Calculated properties

FeB (Pnma), (001)-oriented surface, thickness t = 4.0 Å by DFT-PBEsol => work function 4.87 eV [measured: FeB (Pnma): work function 3.6 eV]
bcc K, (001)-oriented surface, thickness t = 13.0 Å by DFT-PBEsol => work function 2.17 eV [measured: K (Im-3m): work function 2.3 eV (approximate)]
Nb, film, in (111) orientation,, thickness ≈ 8 Å, Ta substituted for the outermost Nb by DFT-r2SCAN => work function 3.79 eV
RuNiAl2 (P4/mmm), (110) surface, 4.2 Å film by DFT-r2SCAN => work function 4.83 eV
PdNiGeSi (P2_1), (001)-oriented surface, thickness t = 5.6 Å by DFT-PBEsol => work function 4.73 eV
VO2, film, in (100) orientation,, thickness ≈ 11 Å, Se substituted for the outermost O by PW91 => work function 5.14 eV
CoNi2Al3 (P2_1/m), (010)-oriented surface, thickness t = 4.0 Å by DFT-PBEsol => work function 4.82 eV
rock-salt ScN (Fm-3m), (001) surface, 13.6 Å film by DFT-PBE => work function 3.56 eV
TaRu2Al (P4/mmm), (110)-oriented surface, thickness t = 4.4 Å by DFT (LDA) => work function 4.92 eV
C (R-3m), nanosheet, 1-layer-thick film by r2SCAN+rVV10 => work function 4.31 eV [measured: C (graphene, P63/mmc): work function 4.6 eV (monolayer)]
PdAuSn8 (C222), (010)-oriented surface, thickness t = 11.7 Å by DFT-PBEsol => work function 4.01 eV
TaNbC2 (P-6m2), (11-20)-oriented surface, thickness t = 11.0 Å by DFT-PBE => work function 4.01 eV
NbS2 (P6_3/mmc), nanosheet, 3-layer-thick film by DFT-r2SCAN => work function 6.25 eV
MoSeTe (Pmn2_1), nanosheet, 3-layer-thick film by DFT (LDA) (remark: doubtful) => work function 4.58 eV
TiTaSi4 (Amm2), (010) surface, 5.3 Å film by r2SCAN+SOC => work function 4.70 eV
AuNiSn, film, in (001) orientation,, thickness ≈ 12 Å, In substituted for the outermost Sn by DFT-PBEsol => work function 4.24 eV
Zr, (111) film, about 10 Å thick, with Ti for the outermost Zr by RPBE => work function 3.73 eV
TaWN2 (Cm), (010)-oriented surface, thickness t = 4.5 Å by DFT-r2SCAN => work function 3.63 eV
Ag3Cd (Pnnm), (100)-oriented surface, thickness t = 10.0 Å by optB86b-vdW => work function 4.58 eV
RuO2 (P42/mnm), (100) surface, 11.2 Å film by DFT-PBEsol => work function 5.64 eV [measured: RuO2 (P42/mnm): work function 4.95 eV (uniformly oxidised above 600 C)]
PdNi3Si4 (P2_1/m), (010)-oriented surface, thickness t = 6.8 Å by DFT-PBE => work function 4.65 eV
alpha-SrSi2, (001)-oriented surface, thickness t = 6.5 Å by DFT-r2SCAN => work function 3.39 eV
Au3AgIn (P3m1), (11-20)-oriented surface, thickness t = 6.9 Å by PBE+D3(BJ) => work function 4.57 eV
RhPd2 (P-3m1), (0001)-oriented surface, thickness t = 20.2 Å by DFT-r2SCAN => work function 5.06 eV
RuCuBC (Amm2), (010) surface, 7.0 Å film by DFT-r2SCAN => work function 4.82 eV
WVO4 (Cmmm), (010)-oriented surface, thickness t = 13.7 Å by DFT-PBE => work function 5.10 eV
1T-CrTe2, nanosheet, 4-layer-thick film by DFT (LDA) => work function 5.34 eV
B20 CoSi, (001)-oriented surface, thickness t = 4.4 Å by PBE+D2 => work function 4.64 eV [measured: CoSi (P213): work function 4.87 eV (polycrystal)]
NbWS4 (C2/m), nanosheet, 1-layer-thick film by DFT (LDA) => work function 6.07 eV
bcc Li, (110)-oriented surface, thickness t = 12.1 Å by DFT-PBEsol => work function 3.27 eV [measured: Li (bcc, Im-3m): work function 2.9 eV (polycrystal, field emission)]
InSb, (110) film, about 12 Å thick, with N for the outermost Sb by DFT-r2SCAN => work function 4.10 eV
Ta2NbC3 (P-62m), (10-11)-oriented surface, thickness t = 7.5 Å by DFT-PBEsol => work function 4.87 eV